{"formula": "TiSiO4", "sg": "Cmmm, No. 65", "xc": "hybrid DFT (HSE06)", "theoretical direct band gap [eV]": 2.731}
{"formula": "Hf2TiSe6", "sg": "Immm", "xc": "MACE-MPA-0 (machine-learned potential)", "remark": "doubtful: it relaxed to a cell whose proportions differ from the given one's by over 8%", "volume [Å³/atom]": 22.2}
{"formula": "In6PNAs2Sb2", "sg": "Cm, No. 8", "case": "shear strain of +2.4% between the [100] and [010] directions", "xc": "hybrid DFT (HSE06)", "theoretical E_gap [eV]": 0.00}
{"formula": "RuSi2", "sg": "Fm-3m, No. 225", "xc": "LAK", "near-Fermi-level density of states (DOS, window half-width ≈ 0.2 eV) [states/eV per atom]": 0.693, "mean carrier speed at the Fermi energy [10⁵ m/s]": 6.056}
{"formula": "ordered PbS0.5Se0.5", "case": "two-dimensional crystal", "xc": "DFT (PBEsol)", "theoretical E_gap [eV]": 1.26}
{"formula": "γ-CuBr", "sg": "F-43m, No. 216", "case": "under biaxial strain of +2% in the (111) plane, other dimensions fixed", "xc": "DFT (PBEsol)", "remark": "without LO-TO splitting", "highest optical phonon frequency at Γ [cm-1]": 130, "lab value": "unstrained CuBr (F-43m): highest zone-centre phonon 138 cm⁻¹ (single crystal, 80 K, Raman)"}
{"formula": "PbZnTe2", "sg": "R3m, No. 160", "xc": "DFT (PBE)", "volume [Å³/atom]": 37.9}
{"formula": "Fe2Co2Pd3Ni", "sg": "P2/m, No. 10", "case": "(001) biaxial strain, ε = -1.6%", "xc": "PW91", "near-Fermi-level density of states (DOS, window half-width ≈ 0.2 eV) [states/eV per atom]": 0.860, "spin polarization around the Fermi energy [%]": -69.49, "maximum spin magnetic moment on a single atom [μB]": 3.034, "E_strain [meV/atom]": 7.429, "⟨σ_∥⟩ (tension positive) [GPa]": -6.352}
{"formula": "Mg3CdZn4Se8", "sg": "Pm, No. 6", "xc": "mBJ", "conduction-band effective mass [m₀]": 0.22}
{"formula": "TaZrC2", "sg": "R-3m, No. 166", "case": "lattice parameters set to TaNbC2 values", "xc": "PET-OMat-S (machine-learned potential)", "lowest zone-centre optic mode frequency (negative when imaginary) [cm-1]": 166.4}
{"formula": "BaPbSn2O6", "sg": "Pmm2, No. 25", "case": "under 8 GPa pressure", "xc": "CHGNet 0.3.0 (machine-learned potential)", "volume [Å³/atom]": 13.7}
{"formula": "VMoS2Se2", "sg": "P-6m2, No. 187", "case": "lattice parameters set to TaMoS2Se2 values", "xc": "PBE+D3(BJ)", "theoretical E_gap [eV]": 0.00}
{"formula": "Mg2CdZnO4", "sg": "P4mm, No. 99", "case": "under uniaxial strain of +1.6% in the [110] direction, other dimensions fixed", "xc": "MACE-MPA-0 (machine-learned potential)", "E_strain [meV/atom]": 1.936, "applied uniaxial stress (σ > 0 for tension) [GPa]": 3.367}
{"formula": "ScIn7N8", "sg": "C2/m", "case": "-1% uniaxial strain along [001]", "xc": "DFT (PBE)", "unit cell dimension a [Å]": 21.74, "b [Å]": 3.329, "unit-cell parameter c [Å]": 5.681, "crystallographic density D_x [g/cm³]": 7.791, "mean nearest-neighbor separation [Å]": 2.318, "d_min(N–first shell) [Å]": 2.292}
{"formula": "Ti3Al3C5", "sg": "P63/mmc, No. 194", "case": "(0001) biaxial strain, ε = -1%", "xc": "PET-OMat-S (machine-learned potential)", "E_strain [meV/atom]": 3.184, "⟨σ_∥⟩ (tension positive) [GPa]": -4.807}
{"formula": "h-BN", "case": "(0001) biaxial strain, ε = +0.5%", "xc": "HSE06@PBE", "theoretical E_gap [eV]": 4.73, "lab value": "unstrained BN (hexagonal, P63/mmc): band gap 6.4 eV (approximate)"}